intermetallic NbVCr4 [F-43m]; TPSS; density of states within about 0.4 eV of the Fermi level: 1.180 states/eV per atom
Sc4AsP2Se [P4/mmm]; DFT (PBEsol); formation energy: -1.6 eV per atom
zirconium digermanide [P6222]; DFT (PBEsol); volume: 18 Å³ per atom; vs experiment: ZrGe2 (Cmcm): volume = 17.78 Å³/atom (diffraction)
α-Sr2VO4 [I4/mmm], Na-on-Sr substitution (Na_Sr), sublattice concentration 1/10; r2SCAN+D3(BJ); density of states within about 0.4 eV of the Fermi level: 0.257 states/eV per atom; spin polarisation near the Fermi level: 90.30 %; net spin moment of the cell: 3.949 μB; largest spin moment on one atom: 0.724 μB
brownmillerite dicalcium aluminate, Ag-on-Al substitution (Ag_Al) (6-fold site), 12.5% Ag doping; HSE06 hybrid DFT; calculated widest gap near the Fermi level: 2.750 eV; calculated gap between filled and empty levels: 2.612 eV
tantalum tungsten oxide (Ta2W2O11) [R-3m]; r2SCAN+D3(BJ); lattice constant a: 5.644 Å; lattice constant c: 25.19 Å; density: 6.492 g/cm³; mean distance to the nearest neighbour: 1.811 Å; mean spacing of the layers: 8.396 Å
(010) Al2GaP2As surface [Imm2], film 5.9 angstroms in thickness; r2SCAN meta-GGA; ionization energy: 5.7 eV
Nb2CuCS2 [P3m1], neutral S interstitial (S_i), 24 atoms per supercell; DFT-LDA; density of states within about 0.4 eV of the Fermi level: 0.267 states/eV per atom